Simulation summary

With r²SCAN+rVV10, we obtain for KCaAs (Pnma) a calculated energy gap of 2.1 eV.
Calculations on antiperovskite Mg3AsN with HSEsol yield a magnetic moment per atom of 0.0 μB/atom.
Calculations on Ca2Re2Si2B (I4/mmm) with r²SCAN yield an average volume per atom of 18 Å3/atom.
With r²SCAN, we obtain for SrRhH7 (C2) a H Bader charge of -0.25 e.
Calculations on TiRhGe (Pnma) with r²SCAN yield a magnetic moment per atom of 0.0 μB/atom.
With r²SCAN, we obtain for Li3Ni4RuO8 (R-3m) an average volume per atom of 9 Å3/atom.
With PBE0, we obtain for Cs2LiInF6 (Fm-3m) a calculated minimum direct band gap of 8.52 eV, a density of 4.96 g/cm³ and a formation energy ΔE_cp relative to the most competing phases of 35 meV per atom.
With r²SCAN+U, we obtain for BaFeSiO4 (P2_1) a maximum local magnetic moment of 3.27 Bohr magnetons, a J_s of 0.44 T and a lowest energy among non-FM spin configurations, referenced to FM of 0.0 meV per magnetic atom.
With r²SCAN, we obtain for TiCuH (P4/nmm) a maximum local magnetic moment of 0.32 Bohr magnetons, a J_s of 0.00 T, an absolute DOS spin polarization at E_F of 0.0 % and a lowest energy among non-FM spin configurations, referenced to FM of -6.5 meV per magnetic atom.
Calculations on La3RuI3 (P2_1/m) with r²SCAN+rVV10 yield an average volume per atom of 36 Å3/atom. In the lab, La3RuI3 (P21/m) shows a volume of 36.19 Å³/atom (293 K, diffraction).
With HSE, we obtain for potassium monoferrite (P3_121) a calculated energy gap of 4.5 eV.
Calculations on SiHS (Fdd2) with r²SCAN yield an average volume per atom of 19 Å3/atom.
With HSE, we obtain for stannite Cu2ZnGeS4 (I-42m) a calculated minimum direct band gap of 1.64 eV. Measurements on Cu2ZnGeS4 (I-42m) find a band gap of 2.25 eV (stannite, 300 K, direct).
With r²SCAN, we obtain for EuNi4Cu (P6_3/mmc) a magnetic moment per atom of 0.9 μB/atom.
With r²SCAN+rVV10, we obtain for AgTcCl6 (R-3) a maximum local magnetic moment of 1.62 Bohr magnetons, a J_s of 0.13 T, an absolute DOS spin polarization at E_F of 100 % and a lowest energy among non-FM spin configurations, referenced to FM of 12 meV per magnetic atom.
With r²SCAN+rVV10, we obtain for SrYAuTe3 (Cmcm) a rigidity modulus of 13 GPa and a Young's modulus of 37 GPa.